Computed values

* NaIn2 [I4/mmm]: PW91 volume 27 Å³ per atom
* kyawthuite (bismuth antimonate), -1% (001) biaxial strain: GGA-PBEsol volume 13 Å³ per atom; vs experimental value: unstrained BiSbO4 (C2/c): volume = 12.86 Å³/atom (293 K, diffraction)
* CsKTeCl6 [F-43m], uniaxial [110] strain of -1%: GGA-PBE volume 33 Å³ per atom
* willemite-II Si3N4 [I-43d]: GGA-PBEsol volume 10 Å³ per atom; vs experimental value: Si3N4 (P63/m): volume = 10.39 Å³/atom (150 K, diffraction)
* CaMn2As2 [P-3m1]: GGA-PBE volume 21 Å³ per atom
* PHF2 [P212121], +1% (001) biaxial strain: r²SCAN+D3(BJ) volume 12 Å³ per atom
* WRu3 [Pmmm]: DFT-LDA volume 14 Å³ per atom
* ZrTi3O8 [C222]: GFN1-xTB (tight binding) volume 11 Å³ per atom
* Ti5Nb [Pmmm], +1.2% (010) biaxial strain: GGA-PBE volume 17 Å³ per atom
* tin(IV) sulfide [Fd-3m], +0.5% (001) biaxial strain: GGA-PBEsol volume 24 Å³ per atom
* LiBS2 [R3m]: GGA-PBE volume 15 Å³ per atom
* Si4C3Ge [Amm2], uniaxial [001] strain of -2%: r²SCAN volume 12 Å³ per atom